Calculated properties

[PBEsol] B8N7P (Pm): cell length a = 4.591 Å, cell length b = 2.634 Å, unit-cell edge length c = 8.794 Å, β (conventional cell) = 100.1 °
[r2SCAN] RhSi, (010)-cut slab, t ≈ 9 Å, outermost Rh atoms replaced with Ir: E_vac − EF = 4.8 eV
[LDA] HfGeO4 (I41/a), (001) surface, 7.9 Å film: electron affinity (EA) = 4.4 eV
[r2SCAN] Zn2CdS3 (100) (Cmc21), t_film = 17.8 Å: average nearest-neighbor distance = 2.340 Å, film thickness t from the outermost nuclear positions = 16.19 Å, minimum atomic pair distance r_min = 2.239 Å
[PBEsol] rock-salt TiN (Fm-3m), (110) surface, 9.0 Å film (remark: doubtful: it includes the strain energy of another functional's geometry): surface formation energy = 2.9 J/m²
[PBE] In2S3 (10-11) (R-3c), t_film = 5.5 Å: computed lowest direct band-gap energy E_dir = 1.454 eV [experiment: bulk In2S3 (β, I41/amd): smallest direct gap 2.03 eV (300 K, optical)]
[SevenNet-0+D3(BJ) (machine-learned potential)] SbSI (Pnma), Sb_I (q = 0), supercell size: 24 atoms, reference: pure elements: E_f = 2.0 eV
[PBE] Si4Ge3C (P-43m): incompressibility = 92 GPa
[r2SCAN] CrF3 (R-3c), Mn substituting for Cr, 1 in 8: cell length a = 4.913 Å, unit-cell edge length c = 13.32 Å, average nearest-neighbor distance at the 6-coordinate dopant site = 1.925 Å, relative change in volume per atom = 0.923 %
[PBEsol] TaRuSb (F-43m), Mn substituting for Ru, 1 in 8 (remark: doubtful: the moment doesn't fit the electron count, so bands are partly filled on this k-mesh): total spin moment ms of the cell = 0.664 Bohr magnetons, maximum local spin moment = 0.530 Bohr magnetons
[PBE+D3(BJ)] Sn3GeO8 (Cmmm), V_O (q = 0) (site 3 of 3), supercell size: 24 atoms, reference: pure elements (remark: doubtful: it includes the strain energy of another functional's geometry): E_f = 3.8 eV
[PET-OMat-S+D3(BJ) (machine-learned potential)] Hf2ZrS2Se4 (P3m1), Sb_Se (site 3 of 4), sublattice concentration 1/16: substitution energy = 2.5 eV
[LDA (VWN)] TiPI (P3m1), isolated sheet, number of layers: 1: computed lowest direct band-gap energy E_dir = 0.857 eV
[r2SCAN] MnCoF4 (Cmmm), (100) surface, 10.1 Å film (remark: not the ground state; doubtful: it includes the strain energy of another functional's geometry): surface formation energy = 0.8 J/m²
[LDA] Sn3SSe5 (R3) (remark: doubtful: it includes the strain energy of another functional's geometry): formation energy per atom = -0.4 eV atom⁻¹
[PET-OMat-S (machine-learned potential)] Mg6Sb2PAs (C2/m) (remark: doubtful: the cell and its end members may not have kept one structure): mixing enthalpy with respect to R-3m Mg6P3As and R-3m Mg6Sb3As = -1.797 meV atom⁻¹
[PBEsol] Sc6Al3InN10 (Pm): formation energy per atom = -1.6 eV atom⁻¹
[PBEsol] ZnS (I-4m2), neutral H interstitial, under -1% of biaxial strain in the (001) plane, 32-atom cell, S-rich: E_f = 2.4 eV
[PET-OMat-S (machine-learned potential)] Ag2CuSn (Pmn21), (100) surface, 9.2 Å film: surface formation energy = 0.6 J/m²
[PBEsol] cristobalite-type BPO4 (I-4): cell length a = 4.385 Å, unit-cell edge length c = 6.674 Å [experiment: a = 4.342, c = 6.645 Å (tetragonal)]
[HSE06] Zr2TiSnN4Cl4 (Fmm2), isolated sheet, number of layers: 1: computed lowest direct band-gap energy E_dir = 2.470 eV
[PBEsol] NiFe, (101)-cut slab, slab thickness of about 10 Å: DOS within ~0.2 eV of EF = 0.884 states/eV per atom, spin polarization near the Fermi level = -56.34 %, maximum local spin moment = 2.728 Bohr magnetons
[RPBE] Al4Ga2Se3S3, isolated sheet: E_vac − E_VBM = 5.9 eV
[rev-vdW-DF2] MoSeTe (P3m1), isolated sheet, 4-layer (remark: doubtful): E_vac − EF = 4.4 eV
[LDA] KLaTi2O6 (P4/mmm), V_Ti (q = 0), supercell size: 40 atoms: mean radial shift ⟨Δr⟩ of the defect's first neighbours (negative if inward) = 0.097 Å, maximum host-atom displacement = 0.180 Å
[PET-OMAD-S (machine-learned potential)] perovskite Ti3AlC, C_Al (q = 0), supercell size: 35 atoms, reference: pure elements: E_f = 2.5 eV
[PBE] RuTi, (110)-cut slab, slab thickness of about 9 Å: E_vac − EF = 4.5 eV
[PBE+D3(BJ)] β-GaSe, isolated sheet, 4-layer: E_vac − E_VBM = 5.2 eV [experiment: GaSe (phase not stated): ionisation energy 5.4 eV]
[PBEsol] LaCuOSe (100) (P4/nmm), t_film = 6.0 Å: computed band gap Eg = 1.0 eV [experiment: bulk LaCuOSe (P4/nmm): band gap 2.8 eV (powder, diffuse reflectance absorption edge)]
[PBE] Au2CuSn3 (P-3m1): DOS within ~0.4 eV of EF = 0.342 states/eV per atom
[PBE] Sc4O3SeS2 (C2): theoretical density = 3.725 g/cm³, average nearest-neighbor distance = 2.256 Å, cell length a = 10.27 Å, cell length b = 5.852 Å, unit-cell edge length c = 6.536 Å, β (conventional cell) = 122.7 °
[MEAM (force field)] B1 TiC: cell volume per atom = 11 Å³ per atom [experiment: volume 10.13 Å³/atom (diffraction)]